compound; symmetry; case; theory; remark; result; lab value
AsCaCu4Sb; Cmmm; at p = 6 GPa; r²SCAN; -; "reflectance at 589 nm 50.91 %; refractive index at 589 nm 3.688; extinction coefficient at 589 nm 2.841; refractive index at 193 nm 1.582; extinction coefficient at 193 nm 1.935"; -
Cs2F5Pt; P4/mmm; -; r²SCAN; doubtful: the k-mesh, or the interpolation on it, may be too coarse; "reflectance at 589 nm 4.223 %; refractive index at 589 nm 0.666; extinction coefficient at 589 nm 0.077"; -
AsP3; R3m; -; r²SCAN+D3(BJ); -; "reflectance at 589 nm 38.06 %; refractive index at 589 nm 3.834; extinction coefficient at 589 nm 1.181; refractive index at 193 nm 1.465; extinction coefficient at 193 nm 2.930"; -
Al2As5In4N; P3m1; -; r²SCAN; -; "reflectance at 589 nm 30.30 %; refractive index at 589 nm 3.405; extinction coefficient at 589 nm 0.371; refractive index at 193 nm 1.402; extinction coefficient at 193 nm 2.413"; -
indium(III) antimonide (InSb); Cmcm; at p = 2 GPa; r²SCAN; -; "reflectance at 589 nm 72.01 %; refractive index at 589 nm 3.625; extinction coefficient at 589 nm 5.515; refractive index at 193 nm 0.709; extinction coefficient at 193 nm 2.189"; InSb (F-43m) at ambient pressure: refractive index 4
TaGe2; Pnma; -; SCAN; -; "reflectance at 589 nm 41.51 %; refractive index at 589 nm 4.016; extinction coefficient at 589 nm 1.518; refractive index at 193 nm 1.656; extinction coefficient at 193 nm 3.391"; -
C2CrN2Nb3; P3m1; -; PBEsol; -; "reflectance at 589 nm 47.59 %; refractive index at 589 nm 3.535; extinction coefficient at 589 nm 2.532; refractive index at 193 nm 2.148; extinction coefficient at 193 nm 2.334"; -
InNi2Ti2; P4/mbm; -; LDA; -; "reflectance at 589 nm 58.52 %; refractive index at 589 nm 3.514; extinction coefficient at 589 nm 3.676; refractive index at 193 nm 1.364; extinction coefficient at 193 nm 2.232"; -
Cd2N4NbW; P-6m2; -; r²SCAN; -; "reflectance at 589 nm 33.91 %; refractive index at 589 nm 3.409; extinction coefficient at 589 nm 1.092; refractive index at 193 nm 2.697; extinction coefficient at 193 nm 2.350"; -
Ba2TiTaO6; Fm-3m; -; LAK; -; "reflectance at 589 nm 5.115 %; refractive index at 589 nm 1.571; extinction coefficient at 589 nm 0.111; refractive index at 193 nm 2.175; extinction coefficient at 193 nm 1.131"; -
Al2Ti; Cmmm; under +4.5% shear between [001] and [010]; v2-sregTM; -; "reflectance at 589 nm 56.15 %; refractive index at 589 nm 3.142; extinction coefficient at 589 nm 3.392; refractive index at 193 nm 1.202; extinction coefficient at 193 nm 3.143"; -
Sr2Pt4Si3; I-4m2; -1% biaxial strain in the (100) plane; PBEsol; -; "reflectance at 589 nm 50.53 %; refractive index at 589 nm 2.733; extinction coefficient at 589 nm 2.857; refractive index at 193 nm 1.524; extinction coefficient at 193 nm 1.547"; -
MgS6Zn5; C222; uniaxially strained by -1% along [001]; M05; -; "reflectance at 589 nm 13.73 %; refractive index at 589 nm 2.177; extinction coefficient at 589 nm 0.000; refractive index at 193 nm 3.049; extinction coefficient at 193 nm 0.704"; -
GaPbV4; P4/mmm; -; r²SCAN+rVV10; -; "reflectance at 589 nm 51.10 %; refractive index at 589 nm 3.990; extinction coefficient at 589 nm 2.781; refractive index at 193 nm 1.508; extinction coefficient at 193 nm 2.561"; -
Cu3Sn; P63/mmc; +2.4% biaxial strain in the (11-20) plane; PBEsol; -; "reflectance at 589 nm 66.62 %; refractive index at 193 nm 1.079; extinction coefficient at 193 nm 2.104"; -
Ge8PdPt3; Pm-3m; -; PBEsol; doubtful; "reflectance at 589 nm 60.34 %; refractive index at 589 nm 2.504; extinction coefficient at 589 nm 3.603"; -